With HISS, we obtain for cubic Ce3GaN (space group Pm-3m) (remark: doubtful) a volume of 25.0 Å^3/atom.
With HSE06, we obtain for monoclinic K2CoF2Br2 (space group C2/m) a volume of 23.3 Å^3/atom.
With r²SCAN, we obtain for Cu2HgSnSeTe3 (space group Cm) a volume of 28.8 Å^3/atom.
Calculations on rhombohedral NiSc2SiO6 (space group R-3) with PET-OMat-S (machine-learned potential) yield a volume of 10.2 Å^3/atom.
Calculations on tetragonal BaInAlTe4 (space group P4/nbm) with r²SCAN+D4 yield a volume of 37.5 Å^3/atom.
With BEEF-vdW, we obtain for orthorhombic ordered Zn0.25Hg0.75Se (space group Amm2) a volume of 31.4 Å^3/atom.
With GGA-PBEsol, we obtain for cubic PbSe2 (space group Pa-3) a volume of 30.4 Å^3/atom.
With r²SCAN, we obtain for orthorhombic ordered CuIn0.5Ga0.5SeS (space group Fmm2) (-1.5% strain applied along the [010] axis) a volume of 21.3 Å^3/atom.
With PBE0, we obtain for rhombohedral Sr3VPO8 (space group R3m) (pressurized to 5 GPa) a volume of 12.8 Å^3/atom.
With r²SCAN, we obtain for rhombohedral Mg2Zn5Te7 (space group R3m) a volume of 30.0 Å^3/atom.
Calculations on WIn2BiO8 (space group Cmmm) with PET-MAD-S 1.6 (machine-learned potential) yield a volume of 13.0 Å^3/atom.
Calculations on BaZnO2 (space group P3121) (-3.6% uniaxial strain along [0001]) with MACE-MPA-0+D3(BJ) (machine-learned potential) yield a volume of 17.0 Å^3/atom. Experiment gives unstrained BaZnO2 (P3121) a volume of 17.00 Å³/atom (diffraction).